Simulation summary

Task: estimate the LDA result for InSb in No. 129 (at the lattice parameters of InBi) (remark: doubtful).
Answer: electronic DOS in a window of about ±0.2 eV centered on the Fermi energy 0.266 states/eV per atom and average Fermi velocity 6.004 10⁵ m/s

Task: estimate the HSE result for V₂O₅ in No. 15 (at the lattice parameters of Nb₂O₅).
Answer: calculated bandgap 3.6 eV
Experimentally, unstrained V2O5 (Pmmn) has a band gap of 2.24 eV (single crystal, semiconducting state).

Task: estimate the r²SCAN result for Fe₆Co₆PtNi in No. 99 (+1% (100) biaxial strain).
Answer: net magnetic moment μ 2.2 μB/atom

Task: estimate the r²SCAN result for Co₃NiSi₈ in No. 12 ([010] axis strained uniaxially by -0.5%).
Answer: electronic DOS in a window of about ±0.4 eV centered on the Fermi energy 0.261 states/eV per atom, strain energy 0.224 meV per atom and axial stress under uniaxial loading (tensile positive) -1.130 GPa

Q: What does GGA-PBEsol give for AlGaP₂ in No. 156?
A: The volume per atom is 20 Å3/atom.

Task: estimate the PET-MAD-S 1.6 (machine-learned potential) result for CuZrH₆ in No. 166.
Answer: volume per atom 6 Å3/atom

Task: estimate the GGA-PBE result for CsRbZrCl₆ in No. 216.
Answer: formation energy per atom -2.0 eV atom⁻¹

Q: What does RPBE give for LiRh3 in Imm2?
A: The electronic DOS in a window of about ±0.2 eV centered on the Fermi energy is 0.905 states/eV per atom and the average Fermi velocity is 4.036 10⁵ m/s.

Task: estimate the r²SCAN result for cubic perovskite BaRuO₃ (remark: doubtful).
Answer: volume per atom 13 Å3/atom
Experiment gives BaRuO3 (R-3m) a volume of 13.78 Å³/atom (diffraction).

Task: estimate the GGA-PBEsol result for LaAsP₂ in No. 12 (+3% (010) biaxial strain).
Answer: volume per atom 21 Å3/atom

Q: What does rev-vdW-DF2 give for GaB₅N₃P₃ in No. 187 (under an applied pressure of 1.5 GPa)?
A: The volume per atom is 13 Å3/atom.

Task: estimate the WC result for CaSnZr₂O₆ in No. 123 (remark: doubtful).
Answer: hole effective mass m_h* harmonically averaged over directions 1.799 m₀

Q: What does PBE0@PBE give for Ga3P2As in P-4m2 (+2.25% uniaxial strain along [100], other dimensions held)?
A: The calculated lowest direct bandgap is 2.543 eV.

Task: estimate the GGA-PBEsol result for Sc₂GeSiO₇ in No. 8 (+3% (001) biaxial strain).
Answer: strain energy 12.00 meV per atom and half-trace of the in-plane stress tensor (compression negative) 5.570 GPa

Task: estimate the PBE+U result for Li₃Co₃MnO₈ in No. 166.
Answer: volume per atom 9 Å3/atom

Q: What does GGA-PBE give for BiScO₃ in No. 140?
A: The minimum optical phonon frequency ω_min at the Γ point (imaginary modes negative) is -205.9 cm-1.